Calculated properties

## Ti2NbPd (Fm-3m)
r²SCAN results
formation energy: -0.25 eV per atom

## Sc5Sn (010) (Cmcm)
r²SCAN results
remark: on (010), next to Sc
barrier to splitting adsorbed N2 in r2SCAN: 0.00 eV
energy of N2's fragments side by side in r2SCAN: -7.81 eV

## NiV9O15 (01-2) (P-1), slab: large
RPBE results
adsorption energy of CO by RPBE: -1.50 eV

## Zr5Sb3S (10-12) (P63/mcm)
PBEsol results
work function: 3.61 eV

## In3GaAl8P12 (P1)
DD-RSH-CAM with spin-orbit coupling results
computed band gap: 2.44 eV

## V4C (I41/amd), F at an interstitial site
r²SCAN results
binding energy of one added F atom: 1.67 eV
volume that one added F atom takes up: 5.3 Å³
change of the cell's net moment with one F atom added: 0.00 μB

## Na3Mn5Ge6O20 (P-1)
r2SCAN+U results
bulk modulus: 95 GPa

## ZrTi2N (10-10) (P63/mmc)
r²SCAN results
surface energy: 1.91 J/m²

## Heusler Co2FeGe (Fm-3m)
r2SCAN+rVV10 results
energy of the cheapest swap of two unlike atoms: 0.86 eV

## Li4Tb3Sn4 (121) (Immm)
r²SCAN results
remark: on (121), next to Li and Tb
barrier to splitting adsorbed NH3 in r2SCAN: 0.95 eV
transition-state energy for splitting NH3 in r2SCAN: -0.194 eV

## LiMgPdGa (F-43m)
r²SCAN results
bulk modulus: 85 GPa

## Ca3CoRhO6 (R-3c)
r²SCAN results
remark: the magnetic order is undecided
magnetic moment: 0.36 μB per atom
measured: saturation moment per atom 0.3636 μB (in a saturating field, field-induced saturation magnetisation)